Computed values

| formula | space group | case | theory | remark | result | experiment |
|---|---|---|---|---|---|---|
| platinum | - | - | DFT-PBEsol | - | volume 15.0 Å³/atom | volume 15.08 Å³/atom (diffraction) |
| delta-hafnium(III) nitride(001) slab | - | 11.2 Å film | DFT-PBEsol | - | density of states within about 0.2 eV of the Fermi level 0.304 states/eV per atom | - |
| stishovite (silicon(IV) oxide) | No. 136 | - | HSEsol | - | theoretical band gap 7.23 eV | optical gap 8.75 eV (single crystal, 290 K, optical absorption threshold) |
| antifluorite disodium telluride(110) slab | - | 10.4 Å film | revPBE+D3(BJ) | doubtful: it includes the strain energy of another functional's geometry | surface energy 0.47 J/m2 | - |
| ordered GeS0.5Se0.5 | No. 26 | atomically thin sheet, 2 layers | rVV10 | - | mean distance to the nearest neighbour 2.509 Å; height between the outermost atoms 8.136 Å; mean spacing of the layers 5.501 Å | - |
| fluorite-type PtGa2 | Fm-3m | Co substituting for Pt, 1 in 8 | DFT-r2SCAN | doubtful | substitution energy 1.55 eV | - |
| InGaNSb(11-20) slab | No. 160 | 7.8 Å film | DFT-PBEsol | - | mean distance to the nearest neighbour 2.139 Å; distance between the film's outermost nuclei 7.245 Å; shortest distance between two atoms 1.865 Å | - |
| TiV3Al2C2(11-20) slab | No. 156 | 7.3 Å film | DFT-r2SCAN | doubtful: it includes the strain energy of another functional's geometry | surface energy 2.88 J/m2 | - |
| ordered In0.5Ga0.5Te | No. 6 | atomically thin sheet, 1 layer | DFT-HSE06 | - | ionization energy 5.80 eV | - |
| ordered Sn0.375Si0.125Ge0.5 | No. 215 | B_Sn, 1 in 12 | DFT-PBE | doubtful | density of states within about 0.4 eV of the Fermi level 0.131 states/eV per atom | - |
| ordered Sn1.5Si1.5N4 | No. 6 | - | HSE06@PBE | - | theoretical band gap 2.83 eV | - |
| tantalum monoarsenide(110) slab | No. 109 | 7.3 Å film | DFT-PBEsol | - | surface energy 2.19 J/m2 | - |
| L10 NiCu(110) slab | No. 123 | 14.0 Å film | PW91 | doubtful | density of states within about 0.2 eV of the Fermi level 1.276 states/eV per atom | - |
| Pb2Si4C5Ge | No. 8 | - | PET-OMAD-S (machine-learned potential) | - | bulk modulus 61 GPa | - |
| copper aluminum dioxide(100) slab | No. 33 | 5.2 Å film | DFT-PBEsol | - | surface energy 0.74 J/m2 | - |
| sinoite (disilicon dinitride oxide) | - | Ga_Si, 1 in 12 | DFT-PBE | - | lattice constant a 9.051 Å; lattice constant b 5.582 Å; lattice constant c 4.944 Å; mean distance from the doped site to its 4 nearest neighbours 1.883 Å; change in volume per atom 2.567 % | - |
| GaB5N5P | P3m1 | neutral B vacancy (site 1 of 5), 48-atom cell | DFT-PBE | - | largest shift of a host atom 0.149 Å | - |
| MgZnO2 | Pmc21 | Ag substituting for Mg, 1 in 8 | vdW-DF-C09 | doubtful: it includes the strain energy of another functional's geometry | substitution energy 6.55 eV | - |
| TaV2MoO6 | No. 146 | - | DFT-PBEsol | doubtful | formation energy -2.20 eV/atom | - |
| Sn2SiGe3 | P3m1 | (11-20) surface, 4.2 Å film, hydrogen-capped | DFT-PBEsol | - | electron affinity 3.23 eV | - |
| Au3NbSe4 | No. 215 | - | DFT-r2SCAN | - | volume 27.8 Å³/atom | - |
| chalcopyrite AgGaS2 | I-42d | (110) surface, 8.0 Å film | HSE06@PBE | - | theoretical band gap 2.79 eV | bulk AgGaS2 (chalcopyrite, I-42d): band gap 2.68 eV |
| PbSnBr6 | R3 | sheet, 1 layer | HSEsol | doubtful | electron affinity 5.06 eV | - |
| beta-InSe | P63/mmc | sheet, 2 layers | r²SCAN+D3(BJ) | - | electron affinity 4.41 eV | InSe (layered, R3m): electron affinity 4.45 eV (few layers) |
| BaAl4 | - | (100) thin film, about 9 Å thick | DFT-PBE | - | density of states within about 0.2 eV of the Fermi level 0.509 states/eV per atom | - |
| VMoGe4 | No. 11 | - | DFT-PBE | - | density of states within about 0.4 eV of the Fermi level 0.429 states/eV per atom | - |
| Al2Ni | No. 164 | H_i⁰, 27-atom cell | DFT-r2SCAN | - | density of states within about 0.4 eV of the Fermi level 0.376 states/eV per atom | - |
| diniobium pentoxide(010) slab | No. 59 | 19.3 Å film | DFT-PBEsol | - | theoretical smallest direct gap 1.820 eV | bulk Nb2O5 (orthorhombic T-phase, Pbam): band gap 3.42 eV (powder, UV-vis spectroscopy) |
| Mn2Sb | P4/nmm | (100) surface, 3.9 Å film | RPBE | not the ground state | net magnetic moment 2.35 μB/atom | - |
| In4As3P | P-43m | - | DFT-r2SCAN | doubtful | elastic Debye temperature 260.4 K | - |
| thortveitite-type lutetium disilicate(110) slab | - | 10.6 Å film | DFT-PBE | doubtful: it includes the strain energy of another functional's geometry | surface energy 0.91 J/m2 | - |
| thortveitite-type indium pyrosilicate | - | - | HSE06@PBE | - | theoretical band gap 4.77 eV | - |